Computed values

C6H14S5 (C2), at 3 GPa by HSE06+D3 => computed smallest valence-to-conduction band gap at the same k-point 4.947 eV, directionally averaged hole effective mass (harmonic mean) 1.412 m0
KPF6 (R-3, #148) by GLLB-SC => computed smallest valence-to-conduction band gap at the same k-point 13.00 eV
C2I4O2Pt2 (C2/c, #15), P = 4 GPa by evGW@r2SCAN => computed smallest valence-to-conduction band gap at the same k-point 3.049 eV
chalcopyrite AlCuSe2, (100) plane strained biaxially by +1.5% by LDA => computed smallest valence-to-conduction band gap at the same k-point 1.134 eV; vs lab value: unstrained AlCuSe2 (I-42d): band gap = 2.6 eV
Bi2Ba2O7 (C2/m, #12) by HSE06 => computed smallest valence-to-conduction band gap at the same k-point 2.840 eV
InAl5P2As4 (P3m1, #156), ε = +2% along [1-100], all other strain components zero by GW (G₀W₀@PBE) => computed smallest valence-to-conduction band gap at the same k-point 1.883 eV
AuAgRb2Cl5F (Fmm2, #42), lattice fixed to that of Cs2AgAuCl5F by r²SCAN => computed smallest valence-to-conduction band gap at the same k-point 0.880 eV
LiAgCrO4 (I-4) by evGW@r2SCAN => computed smallest valence-to-conduction band gap at the same k-point 5.623 eV, median of the optical transition energies 9.644 eV
SeO (Ama2, #40) by HSE06+D3(BJ) => computed smallest valence-to-conduction band gap at the same k-point 1.265 eV
N (P21, #4) by HLE16 => computed smallest valence-to-conduction band gap at the same k-point 7.737 eV; vs lab value: N2 (Pa-3): optical gap = 8.5 eV (film, 6 K, VUV absorption)
CdPb2S2Se (Imm2, #44), shear strain of +0.75% between the [001] and [100] directions by DD-r2SCANH+SOC => computed smallest valence-to-conduction band gap at the same k-point 1.072 eV
C2H6N10O2 (P-1) by optB86b-vdW => computed smallest valence-to-conduction band gap at the same k-point 3.440 eV
C6I6 (P21/c), -1.5% biaxial strain in the (001) plane by r2SCAN+D3(BJ) => computed smallest valence-to-conduction band gap at the same k-point 1.419 eV
C4H8N3O4P (P1, #1) by HSE06+D3 => computed smallest valence-to-conduction band gap at the same k-point 4.693 eV
InAl5As5Sb (Cm), +1.6% uniaxial strain along [010] by MS1 => computed smallest valence-to-conduction band gap at the same k-point 1.634 eV
orthorhombic BaSi2 (Pnma), at 2 GPa by sX-LDA => computed smallest valence-to-conduction band gap at the same k-point 1.040 eV; vs lab value: BaSi2 (Pnma): smallest direct gap = 1.39 eV (film, 500 nm, 295 K, direct absorption edge from photocurrent spectrum)
Ge2ZnO3 (P21/m, #11) by HSE06 => computed smallest valence-to-conduction band gap at the same k-point 1.637 eV, directionally averaged hole effective mass (harmonic mean) 0.874 m0
YGa3N4 (Pmm2) by HSE06 => computed smallest valence-to-conduction band gap at the same k-point 2.848 eV
K2LiAg3V2O8 (P-4), +1% biaxial strain in the (001) plane by HSE06 => computed smallest valence-to-conduction band gap at the same k-point 3.098 eV
C2ZnN2Se2 (C2/m), at 0.5 GPa by LDA => computed smallest valence-to-conduction band gap at the same k-point 1.912 eV
In3AlP3As (Cm), +2.4% biaxial strain in the (010) plane by HSE06@PBE => computed smallest valence-to-conduction band gap at the same k-point 1.171 eV
AlGaPAs (P3m1, #156), (0001) plane strained biaxially by +3% by GW (G₀W₀@PBE) => computed smallest valence-to-conduction band gap at the same k-point 1.264 eV
C4H12P10S8 (P-1, #2), P = 2 GPa by HSE06+D3(BJ) => computed smallest valence-to-conduction band gap at the same k-point 1.014 eV
ZrSHCl (R3m, #160) by r2SCAN+D3(BJ) => computed smallest valence-to-conduction band gap at the same k-point 2.520 eV